DFT results

PBE predicts that Na₃ScI₆ (No. 225) has a computed minimum vertical band gap of 2.172 eV.

PBE gives Sn₃S₂Se (No. 164) (remark: without LO-TO splitting) a maximum zone-center phonon frequency (no LO-TO splitting) of 217 cm⁻¹.

PBE gives SrMgOS (No. 160) (pressure: 4 GPa) a V/N of 17.1 A^3/atom.

Stillinger-Weber (force field) predicts that a 2D slab of W₂S₃Se (both in-plane lattice constants changed by -2%) has an energy difference ΔE with respect to the unstrained lattice of 11.58 meV per atom and a mean normal membrane stress (tension positive) of -3.346 N/m.

Experimentally, Ta2O5 (α, tetragonal) has a density of 8.53 g/cm³ (X-ray). PBE predicts that Ta₂O₅ (No. 59) has a lattice parameter a of 3.870 Å, a lattice constant b of 13.13 Å, a unit-cell edge length c of 3.905 Å, a mass per unit volume of 7.398 g/cm³, an average nearest-neighbor distance ⟨dNN⟩ of 1.923 Å and a shortest O nearest-neighbour distance of 1.884 Å.

PBE0@PBE predicts that BaSrBi₄O₁₂ (No. 10) has a computed VBM–CBM gap of 3.49 eV.

PBEsol gives T1-phase NaNbO₃ (-4.5% (001) biaxial strain) a longest Nb bond length in the first coordination shell of 2.006 Å and a strain perpendicular to the (001) plane of 2.252 %.

PBE gives SnPSe₃ (No. 14) (-3% [100] uniaxial strain, lateral dimensions fixed) (remark: doubtful: the k-points may have missed a band edge, or a crossing of bands) an average electron effective mass of 0.57 m0.

As measured, Cu2O (Pn-3m) has a Poisson's ratio of 0.453 (Cu2O type, 293 K, Hill average from single-crystal elastic constants, ultrasonic pulse), a longitudinal speed of sound of 4.5 km/s (single crystal) and a Debye temperature of 181 K (from elastic constants). PBEsol gives Cu2O (Pn-3m) a Hill-averaged Poisson ratio of 0.479, a polycrystalline P-wave velocity of 4.686 km/s, a vt (polycrystal) of 0.950 km/s and a Debye characteristic temperature from elastic data of 138.8 K.

LDA predicts that MgCd₂NiO₄ (No. 156) has a total magnetic moment per atom of 0.24 μ_B/atom.

MACE-MPA-0 (machine-learned potential) gives TiSi2O6 (C2) (-1% uniaxial strain along [010]) an energy difference ΔE with respect to the unstrained lattice of 0.313 meV per atom and a uniaxial normal stress (compression negative) of -0.654 GPa.

WC gives Ge₃SiO₈ (No. 71) (remark: doubtful: it includes the strain energy of another functional's geometry) an energy per atom referenced to the Cmmm atomic arrangement of 4.264 meV per atom.

MACE-MPA-0 (machine-learned potential) predicts that RbScPBr (No. 160) has a heat of formation of -1.28 eV/atom.

LDA predicts that PtSe₂ (No. 164) (using the PtS₂ cell parameters) has a density of states within about 0.2 eV of the Fermi energy of 0.234 states/eV per atom.

PBEsol gives Li₃Zn (No. 225) an incompressibility of 25 GPa.

PBE predicts that NaLaRu₂O₆ (No. 121) (remark: doubtful) has a largest local magnetic moment (spin contribution) of 0.978 Bohr magnetons.